When HfPd5Zn4 (#123) is calculated with r2SCAN, the unscreened plasma energy of free electrons is 5.61 eV, the least unscreened plasma energy over polarisations is 4.87 eV, the lowest plasmon is 12.19 eV, the plasmonic quality −ε1/ε2 at 633 nm is 0.92, the sunlight absorbed by an opaque piece is 32 % and the daylight through a 10 nm film is 41 %.

When ZrRuPtZn (#216) is calculated with r2SCAN, the interband ε2 (0.5 eV) is 63, the interband ε2 (0.75 eV) is 53, the interband ε2 (1 eV) is 45, the interband ε2 (1.25 eV) is 41, the interband ε2 (1.5 eV) is 32 and the interband ε2 (2 eV) is 15.

When CaFeNb2N4 (Cmcm) is calculated with r2SCAN, the field gradient Vzz (Nb) is -3.21 ×10²¹ V/m², the field gradient's asymmetry (Nb) is 0.54, the quadrupole coupling size (Nb) is 24.9 MHz and the highest NQR line (Nb) is 4.04 MHz.

We ran r2SCAN on BaHgOsO6 (#5) and found that its electron mass (normal to the bc plane) is 4.6 m_e, its electron mass (along b) is 13 m_e and its electron mass (along c) is 45 m_e.

When Ca2MgNi16 (#160) is calculated with r2SCAN, the resistivity times mean free path along worst axis is 17.0 ×10⁻¹⁶ Ω m² and the spin polarisation of current is 68 %.

When CsK(BF4)2 (#166) is calculated with HSE06, the theoretical band gap is 10.38 eV.

We ran r2SCAN on Ca2GaAl2 (C2/m) and found that its electrons per atom (filled shells, Ga 4s) is 1.2, its band centre from the Fermi level (filled shells, Ga 4s) is -6.66 eV, its electrons per atom (filled shells, Ga 4p) is 2.8, its band centre from the Fermi level (filled shells, Ga 4p) is -2.57 eV, its electrons per atom (filled shells, Al 3p) is 2.6 and its band centre from the Fermi level (filled shells, Al 3p) is -2.04 eV.

We ran r²SCAN+SOC on C14H12BrNO2 (#7) and found that its r2SCAN gap with the coupling is 2.20 eV.

When Zr6CuAl2 (P-62m) is calculated with r2SCAN, the formation energy is -0.28 eV per atom.

When AsP (#10) is calculated with r²SCAN+rVV10, the volume is 22.0 Å³ per atom.

When alpha-HfSb2 is calculated with r2SCAN, the states at Fermi level with spin-orbit coupling is 0.16 per eV per atom.

We ran r²SCAN+rVV10 on YTe (P63/mmc) and found that its bulk modulus is 69 GPa. In experiments on YTe (Fm-3m), the bulk modulus is 67 GPa (powder, high-pressure energy-dispersive XRD).